Calculated properties

HSE06 predicts that CuAl2-type Ta₂Ni [No. 140] ((001) in-plane biaxial strain of -1.5%) has a volume of 15.1 Å³ per atom. As measured, unstrained Ta2Ni (I4/mcm) has a volume of 15.55 Å³/atom (diffraction). HSE06+D3 predicts that TeS2 [P-3m1] has a density of 4.291 g/cm³, a mean distance to the nearest neighbour of 2.653 Å, a lattice constant a of 3.771 Å, a lattice constant c of 6.025 Å and a shortest distance from Te to another atom of 2.653 Å. r2SCAN predicts that La₃Te₂S [No. 164] has a formation energy of -2.02 eV per atom. PBEsol predicts that Cd₂Zn₃S₂Se₃ [No. 44] ((001) in-plane biaxial strain of +0.5%) has a lowest optical phonon at the zone centre (negative if imaginary) of 34.89 cm⁻¹. PET-OMat-S (machine-learned potential) predicts that Co₃PtN [No. 221] (remark: without LO-TO splitting) has a highest zone-center phonon frequency of 530 cm⁻¹. PBEsol gives Ca₄GaSn [No. 123] an elastic constant C33 of 55.14 GPa, an elastic constant C44 of 11.52 GPa, a Drude plasma energy (mean over directions) of 2.041 eV, a Drude plasma energy (in the basal plane) of 2.377 eV, a Drude plasma energy (along c) of 1.098 eV and a resistivity times mean free path, ρλ (mean over directions) of 26.79 10⁻¹⁶ Ω m². PBEsol gives RuAgBi₂O₆ [No. 146] (remark: without LO-TO splitting) a highest zone-center phonon frequency of 576 cm⁻¹. PBEsol gives Ba2Sr2Zn [P4/mmm] an elastic constant C33 of 29.61 GPa, an elastic constant C44 of 6.93 GPa, a Drude plasma energy (mean over directions) of 2.225 eV, a Drude plasma energy (in the basal plane) of 2.198 eV, a Drude plasma energy (along c) of 2.279 eV and a resistivity times mean free path, ρλ (mean over directions) of 29.42 10⁻¹⁶ Ω m². r2SCAN predicts that Nb₄AuC₂S [No. 187] has a resistivity at 300 K of 46.5 μΩ cm. PBEsol gives tungsten trisulphide [No. 51] a highest zone-centre vibration of the computed cell of 537.0 cm⁻¹. r2SCAN gives Ti₂W₂C₃ [No. 139] a formation energy of -0.46 eV per atom. LAK gives ordered Hg₀.₂₅Mg₀.₇₅Te [No. 215] a calculated band gap of 1.52 eV. SCAN gives Sr₂Mg₂SiGe [No. 99] (-0.75% [110] uniaxial strain) a calculated band gap of 0.00 eV. PBEsol gives Pt4Si3Ge [Pm] (-1% uniaxial strain along [001]) a density of states within about 0.2 eV of the Fermi level of 0.230 states/eV per atom, an energy relative to the unstrained cell of 0.856 meV/atom and a uniaxial stress, positive in tension of -1.795 GPa. r2SCAN predicts that Nb2Ta3 [C2/m] (on the lattice of Nb2Mo3) has a calculated band gap of 0.00 eV. BEEF-vdW predicts that CsRhTe₂ [No. 166] has a volume of 32.3 Å³ per atom. PBEsol predicts that InCuOS [No. 166] has a volume of 14.4 Å³ per atom. r2SCAN-L predicts that GeP2 [Pa-3] has a volume of 17.8 Å³ per atom. PBEsol predicts that K2MgZnF6 [Fm-3m] has a formation energy of -2.93 eV per atom. HISS gives In₂ScTi₅Ag₄ [No. 139] a net magnetic moment of 0.80 μB per atom. PBEsol predicts that MgYPt₂ [No. 225] has a lowest optical phonon at the zone centre (negative if imaginary) of 70.68 cm⁻¹. PBEsol gives Rb₂Ca₂SbBi [No. 99] (+1.5% [100] uniaxial strain) (remark: without LO-TO splitting) a highest zone-center phonon frequency of 191 cm⁻¹. LDA (VWN) predicts that Ta₂V₃Cu [No. 166] has a density of states within about 0.2 eV of the Fermi level of 1.215 states/eV per atom. PBEsol predicts that BaAg₂SnO₄ [No. 23] has a volume of 16.3 Å³ per atom.